HSEsol predicts that a neutral V(As) center (site 2 of 3) in In₃Al₂P₂As₃ [Cm, No. 8] (cell size N_atoms = 30) has a computed widest gap in the density of states around EF of 0.410 eV, a computed highest occupied to lowest unoccupied eigenvalue gap of 0.000 eV and a maximum local spin moment of 0.073 μ_B.
DFT-LDA gives the (0 0 1) face of BaGeO₃ [P2₁2₁2₁, No. 19] (19.3 Å thick film) an ionization energy of 5.49 eV.
DFT (PBEsol) predicts that a B(Si) center in SiO₂ [I4₁/amd, No. 141] (1 in every 10 substituted) has a total spin magnetic moment of the cell of 1 μ_B and a maximum local spin moment of 0.161 μ_B.
DFT-LDA gives a two-dimensional (2D) nanosheet of TaAsBr [R3m, No. 160] (number of layers: 3) (remark: doubtful) a vacuum work function of 4.13 eV.
SevenNet-0+D3(BJ) (machine-learned potential) predicts that HfPt₂S₆ [P-31m, No. 162] (remark: doubtful: it relaxed to a cell whose proportions differ from the given one's by over 8%) has an atomic volume of 18.4 Å³/atom.
DFT (PBE) gives TiSi3O8 [P3m1] a computed VBM–CBM gap of 4.32 eV.
vdW-DF-cx predicts that HfSn3Si2Ge2O16 [Pmm2] (remark: doubtful: it includes the strain energy of another functional's geometry) has a mixing energy relative to Sn₂SiGeO₈ and Hf₂SiGeO₈ in the Immm structure of 4.982 meV per atom.
PBEsol+D3(BJ) predicts that BiSb₃Te₆ [Cm, No. 8] has a computed highest occupied to lowest unoccupied eigenvalue gap of 0.021 eV.
PET-OMat-S+D3(BJ) (machine-learned potential) predicts that orthorhombic LaScO₃ [Pnma, No. 62] has an atomic volume of 13.3 Å³/atom. As measured, LaScO3 (Pnma) has a volume of 13.31 Å³/atom (diffraction).
HSE06 hybrid DFT predicts that the (11-20) face of GaAlNP [P3m1, No. 156] (7.0 Å thick film) has a computed VBM–CBM gap of 2.03 eV.
PBE+D3(BJ) predicts that a two-dimensional (2D) nanosheet of InGaSSe [R3m, No. 160] (number of layers: 2) (remark: doubtful) has an ionization energy of 5.87 eV.
PET-OMat-S (machine-learned potential) gives the (11-20) surface of Al2AsSb [P3m1] (4.2 Å film) a surface energy per unit area of 0.45 J m⁻².
DFT-LDA gives the (1 0 1) face of FeMn [P4/mmm, No. 123] (15.8 Å thick film) (remark: doubtful: it includes the strain energy of another functional's geometry) a surface energy per unit area of 3.09 J m⁻².
AM05 predicts that a two-dimensional (2D) nanosheet of In₅GaSe₆ (remark: doubtful) has an ionization energy of 5.75 eV.
r2SCAN meta-GGA predicts that a two-dimensional (2D) nanosheet of Ga₄TeSeS₂ (remark: doubtful) has an EA of 3.97 eV.
revTPSS gives a two-dimensional (2D) nanosheet of BiSc₃Se₂Te₄ (remark: doubtful) an EA of 5.02 eV.
HSE06 hybrid DFT predicts that P substituting for Se (site 2 of 2) in Cd2SSe [R3m] (12.5% P) (remark: doubtful) has a computed widest gap in the density of states around EF of 1.295 eV.
r2SCAN+D3(BJ) gives a neutral Se(W) center (site 1 of 3) in W₂SSe₃ [P-6m2, No. 187] (36-atom supercell, referenced to the pure elements) an energy of formation of 5.28 eV.
DFT (PBEsol) predicts that In₂AlGaO₆ [Cm, No. 8] (remark: doubtful: it includes the strain energy of another functional's geometry) has a ΔHf of -2.08 eV atom⁻¹.
DFT (PBE) predicts that the (0 1 0) face of CoPtNi [Imm2, No. 44] (3.6 Å thick film) (remark: doubtful) has an electronic DOS in a window of about ±0.2 eV centered on the Fermi energy of 1.520 states/eV per atom.
DFT (PBE) predicts that the (001) surface of rock-salt TiC [Fm-3m] (10.7 Å film) has a surface energy per unit area of 1.70 J m⁻². In the lab, TiC (Fm-3m) shows a mean surface energy of 1.19 J/m² (face).
PET-MAD-S 1.6+D3(BJ) (machine-learned potential) predicts that Al3GaAs4 [P-43m] has a maximum zone-centre vibrational frequency of the computational cell of 379.6 cm-1.
DFT (PBE) predicts that a neutral Sn(Au) center (next to 9 Au and 3 Sn) in zeta′-Au₅Sn (24-atom simulation cell, Au-rich chemical potentials) (remark: doubtful: it includes the strain energy of another functional's geometry) has an energy of formation of 0.92 eV.
HSE06@PBE gives a sheet of InS [P63/mmc] (2 layers) an ionization energy of 6.59 eV.